Q: What does DFT (PBEsol) give for Ru₇Ag₃ (space group P6̄m2, #187)?
A: The atomic volume is 14.3 A^3/atom.

Q: What does EAM (force field) give for TaNi₃ (space group Pmmn, #59) (+1.5% strain along the [001] axis, no transverse cell relaxation)?
A: The elastic strain energy is 2.204 meV atom⁻¹ and the uniaxial stress σ (positive in tension) is 3.801 GPa.

Q: What does DFT (PBE) give for CsCl-type ErZn (remark: not the ground state)?
A: The average DOS within approximately ±0.2 eV of the Fermi level is 7.935 states/eV per atom, the average electron speed at the Fermi level is 0.472 10⁵ m/s, the degree of spin polarisation around EF is -92.32 % and the highest spin magnetic moment among all atomic sites is 2.411 Bohr magnetons.

Q: What does DFT (PBEsol) give for InAl (space group R-3m) (at 8 GPa)?
A: The atomic volume is 18.9 A^3/atom.

Task: estimate the PET-OMat-S (machine-learned potential) result for hcp Nb.
Answer: atomic volume 18.9 A^3/atom
As measured, Nb (Im-3m) has a volume of 17.98 Å³/atom (diffraction).

Q: What does rigid-ion Morse (force field) give for BaCaTi₂O₆ (space group P4/mmm, #123) (uniaxial strain ∥ [110]: +1%)?
A: The elastic strain energy is 0.951 meV atom⁻¹ and the uniaxial stress σ (positive in tension) is 2.506 GPa.

Q: What does SevenNet-0 (machine-learned potential) give for AuBi2 (space group Fm-3m)?
A: The B0 is 66 GPa.

Q: What does SevenNet-l3i5 (machine-learned potential) give for Mg₃Zn₅O₈ (space group Pm, #6) (Pm atomic arrangement with 54% mixed pairs)?
A: The relative energy taking the Pm atomic ordering with 46% unlike-species pairs as zero is 0.682 meV atom⁻¹.

Task: estimate the DFT (PBEsol) result for Zn2SeTe (space group P3m1) (remark: without LO-TO splitting).
Answer: highest-frequency Γ mode without LO–TO splitting 212 cm-1

Q: What does WC give for Ga₃AlP₄ (space group Amm2, #38)?
A: The theoretical band gap is 1.45 eV.

Q: What does DFT (r2SCAN) give for NaSn3 (space group Pm-3m) (-2.4% uniaxial strain along [001]) (remark: doubtful)?
A: The average electron speed at the Fermi level is 7.398 10⁵ m/s and the elastic strain energy is 1.957 meV atom⁻¹.

Q: What does r2SCAN+D3(BJ) give for t-Te?
A: The lowest optical-branch frequency at the BZ center (negative for an imaginary mode) is 89.48 cm-1.

Q: What does DFT (LDA) give for Er₂CuAl₃ (space group R3̄m, #166) (uniaxial strain ∥ [0001]: -0.8%)?
A: The lattice constant a is 5.432 Å, the length of lattice vector c is 12.58 Å, the ρ is 7.426 g/cm3, the average distance from each atom to its closest neighbor is 2.767 Å, the distance from copper to the closest atom in its first coordination shell is 2.618 Å and the maximum first-shell Cu–neighbour separation r_max is 2.618 Å.

Q: What does DFT (PBEsol) give for SrCd₂F₆ (space group P3̄m1, #164)?
A: The ρ is 5.645 g/cm3, the average distance from each atom to its closest neighbor is 2.327 Å, the lattice constant a is 3.910 Å, the length of lattice vector c is 9.475 Å and the average Cd-site bond length (8 nearest neighbors) is 2.355 Å.

Q: What does DFT (LDA) give for Ga2NP (space group P-6m2)?
A: The atomic volume is 16.4 A^3/atom.

Q: What does hybrid DFT (HSE06) give for a free-standing 2D crystal of AlN?
A: The EA is 2.12 eV.